We ran r²SCAN on IrPd (space group I4₁/amd) and found that its calculated band gap is 0.00 eV.

We ran GGA-PBEsol on B2 BaO and found that its hole mass (harmonic mean over directions) is 0.837 m_e.

When C10H10F6IN2P (space group C2/m) (-1% biaxial strain in the (100) plane) is calculated with r²SCAN+D3(BJ), the lattice constant a is 13.71 Å, the lattice constant b is 6.513 Å, the lattice constant c is 8.078 Å, the density is 2.052 g/cm³, the mean distance to the nearest neighbour is 1.262 Å and the shortest distance from P to its first shell of neighbours is 1.617 Å. Measurements on C10H10F6IN2P (C2/m) find a = 13.683, b = 6.749, c = 8.405 Å (single crystal, 170 K, single-crystal X-ray diffraction, on the paper's own axes).

We ran r²SCAN on Y₂Re₂CSi₂ (space group C2/m) (at 6 GPa) and found that its lattice constant a is 10.78 Å, its lattice constant b is 3.947 Å, its lattice constant c is 6.833 Å, its density is 8.892 g/cm³, its mean distance to the nearest neighbour is 2.263 Å and its shortest distance from Si to its first shell of neighbours is 2.427 Å.

When TlKIn₂O₂ (space group Cm) is calculated with r²SCAN, the density of states within about 0.2 eV of the Fermi level is 0.090 states/eV per atom.

When CuNiSn (space group P6̄2m) is calculated with MACE-MPA-0 (machine-learned potential), the shear modulus (Hill average) is 17.03 GPa, the Young's modulus (Hill average) is 48.68 GPa, the elastic constant C11 is 158.4 GPa, the elastic constant C12 is 135.9 GPa, the elastic constant C13 is 84.79 GPa and the elastic constant C33 is 131.9 GPa.

We ran rVV10 on C8H6Te2 (space group P21/c) (remark: without LO-TO splitting) and found that its highest zone-center phonon is 3134 cm⁻¹.

When MnCoNi₆ (space group Pmm2) is calculated with MEAM (force field) (remark: without LO-TO splitting), the highest zone-center phonon is 296 cm⁻¹.

We ran PET-OMAD-S (machine-learned potential) on Ag₉Al₅Cd (space group R3) and found that its formation energy is 0.01 eV per atom.

When Fe7Pt2Ni5 (space group P4/mmm) is calculated with r²SCAN (remark: doubtful: it includes the strain energy of another functional's geometry), the formation energy is -0.13 eV per atom.

When ordered RbPt₂Se₀.₅S₂.₅ (space group Cm) is calculated with rVV10, the calculated smallest direct gap is 1.219 eV.

When GeSeTe (space group Immm) is calculated with r²SCAN+D3(BJ)-ATM, the calculated band gap is 0.00 eV.

We ran r²SCAN on Pd3Al (space group I4/mmm) and found that its volume is 14.6 Å³ per atom.

We ran GFN1-xTB (tight binding) on ZrMo2S8 (space group C2/m) (remark: doubtful: it relaxed to a cell whose proportions differ from the given one's by over 8%) and found that its volume is 24.3 Å³ per atom.

When KHf₂PbS₆ (space group C2/c) is calculated with r²SCAN, the volume is 25.4 Å³ per atom.

We ran WC on Ga₃BP₂Sb₂ (space group Cm) (sheared by +4.5% between the [100] and [010] axes) and found that its calculated band gap is 0.00 eV.